| Formula | Space group | Case | Functional | Remark | Result | experiment |
|---|---|---|---|---|---|---|
| NiRe<sub>2</sub>O<sub>8</sub> | P-3m1, #164 | - | r2SCAN+rVV10 | - | lattice constant a 5.643 Å | a = 5.669, c = 6.144 Å (trigonal) |
| Ta4AlGe | P4/mcc | - | r²SCAN | - | lattice constant a 6.273 Å; lattice constant c 5.154 Å | - |
| AgBi<sub>3</sub>O<sub>4</sub>Br<sub>2</sub> | Amm2, #38 | - | HSE06 | - | lattice constant a 5.537 Å; lattice constant b 5.552 Å; lattice constant c 12.79 Å | - |
| HfTaSe<sub>2</sub>Te<sub>2</sub> | Cm, #8 | Cr atom occupying a Ta lattice site, x_Cr = 16.7% | r2SCAN+rVV10 | - | lattice constant a 14.57 Å; lattice constant b 3.728 Å; lattice constant c 6.456 Å; mean distance from the doped site to its 6 nearest neighbours 2.667 Å; change in volume per atom 0.571 % | - |
| PdAu<sub>12</sub>Ag<sub>3</sub> | P4/mmm, #123 | - | r²SCAN | - | lattice constant a 4.116 Å; lattice constant c 16.33 Å | - |
| Fe<sub>4</sub>TiSi<sub>3</sub> | P4/mmm, #123 | Sn atom occupying a Si lattice site (site 1 of 3), 1 of 12 replaced | r²SCAN | - | lattice constant a 3.962 Å; lattice constant c 5.596 Å; mean distance from the doped site to its 8 nearest neighbours 2.470 Å; change in volume per atom 2.760 % | - |
| ordered ZnS<sub>0.5</sub>Te<sub>0.5</sub> | Cm, #8 | - | r²SCAN | - | lattice constant a 7.052 Å; lattice constant b 4.071 Å; lattice constant c 20.15 Å | - |
| kesterite Cu<sub>2</sub>ZnSnSe<sub>4</sub> | I-4, #82 | Ag atom occupying a Sn lattice site, 1 of 4 replaced | r²SCAN | - | lattice constant a 5.691 Å; lattice constant c 11.30 Å; mean distance from the doped site to its 4 nearest neighbours 2.569 Å; change in volume per atom -0.979 % | - |
| ilmenite-type ZnSnO<sub>3</sub> | R-3, #148 | - | r²SCAN | - | lattice constant a 5.310 Å; lattice constant c 14.07 Å; density 6.727 g/cm³; mean distance to the nearest neighbour 2.035 Å; mean distance from Zn to its 6 nearest neighbours 2.163 Å | a = 5.284, c = 14.091 Å (powder, X-ray diffraction) |
| MgP<sub>4</sub> | P-1, #2 | - | r²SCAN | - | lattice constant a 5.104 Å; lattice constant b 5.175 Å; lattice constant c 7.560 Å | - |
| ScPd<sub>4</sub>As<sub>2</sub> | P4<sub>2</sub>/mnm, #136 | P atom occupying an As lattice site, 1 of 8 replaced | r²SCAN | - | lattice constant a 7.711 Å; lattice constant c 3.917 Å; mean distance from the doped site to its 6 nearest neighbours 2.341 Å; change in volume per atom -0.199 % | - |
| Al<sub>2</sub>SiO<sub>5</sub> | Cmcm, #63 | - | HSE06 | - | lattice constant a 3.529 Å; lattice constant b 9.170 Å; lattice constant c 9.061 Å; density 3.670 g/cm³; mean distance to the nearest neighbour 1.773 Å; mean distance from Si to its 6 nearest neighbours 1.795 Å | Al2SiO5 (andalusite, Pnnm): density = 3.1 g/cm³ |
| HfNiGe | P6<sub>3</sub>mc, #186 | - | r²SCAN | - | lattice constant a 4.065 Å; lattice constant c 6.469 Å; density 11.12 g/cm³; mean distance to the nearest neighbour 2.484 Å; shortest distance between two atoms 2.437 Å | - |
| Mg<sub>2</sub>Cd<sub>4</sub>SeTe<sub>5</sub> | Pmm2, #25 | Li atom occupying a Mg lattice site (site 2 of 2), 1 of 4 replaced | r²SCAN | - | lattice constant a 4.537 Å; lattice constant b 4.535 Å; lattice constant c 19.44 Å; mean distance from the doped site to its 4 nearest neighbours 2.738 Å; change in volume per atom -0.872 % | - |
| ZrTaCo<sub>4</sub> | F-43m, #216 | - | r²SCAN | - | lattice constant a 6.845 Å | - |
| Ta<sub>4</sub>WTiC<sub>6</sub> | P3m1, #156 | - | r²SCAN | - | lattice constant a 3.130 Å; lattice constant c 15.32 Å | - |
| α-Ga4GeO8 | C2/m | - | r²SCAN | - | lattice constant a 12.22 Å; lattice constant b 3.003 Å; lattice constant c 9.400 Å; β of the conventional cell 125.1 ° | a = 12.169, b = 3.005, c = 9.414 Å (diffraction, on the paper's own axes) |
| WMo<sub>3</sub>Se<sub>6</sub>Te<sub>2</sub> | Pmm2, #25 | - | r2SCAN+D3(BJ) | - | lattice constant a 3.364 Å; lattice constant b 13.37 Å; lattice constant c 5.811 Å | - |
| Ge<sub>4</sub>Sn<sub>2</sub>SeTe<sub>5</sub> | Cm, #8 | - | PBEsol | doubtful: the cells may differ in a second way, such as a distortion that only some of them made, so their differences needn't come from the stated change | lattice constant a 7.322 Å; lattice constant b 4.208 Å | - |
| BaNb2O6 | Pbam | - | HSE06 | - | lattice constant a 6.103 Å; lattice constant b 10.51 Å; lattice constant c 3.877 Å | - |
| Mg<sub>2</sub>ScZn | P4mm, #99 | Cd atom occupying a Zn lattice site, 1 of 8 replaced | r²SCAN | - | lattice constant a 3.195 Å; lattice constant c 8.080 Å; mean distance from the doped site to its 12 nearest neighbours 3.010 Å; change in volume per atom 1.145 % | - |
| Ta<sub>2</sub>SnO<sub>6</sub> | C2/c, #15 | Cr atom occupying a Ta lattice site, 1 of 8 replaced | r²SCAN | - | lattice constant a 17.02 Å; lattice constant b 4.852 Å; lattice constant c 5.528 Å; mean distance from the doped site to its 6 nearest neighbours 1.954 Å; change in volume per atom -2.322 % | - |
| Sc6AlN7 | Immm | - | r²SCAN | - | lattice constant a 3.133 Å; lattice constant b 4.470 Å; lattice constant c 21.94 Å | - |
| ordered Sn<sub>0.25</sub>Ge<sub>0.625</sub>Si<sub>0.125</sub> | Pmm2, #25 | Ga atom occupying a Si lattice site, 1 of 4 replaced | r²SCAN | - | lattice constant a 4.158 Å; lattice constant b 4.123 Å; lattice constant c 11.85 Å; mean distance from the doped site to its 4 nearest neighbours 2.545 Å; change in volume per atom 0.156 % | - |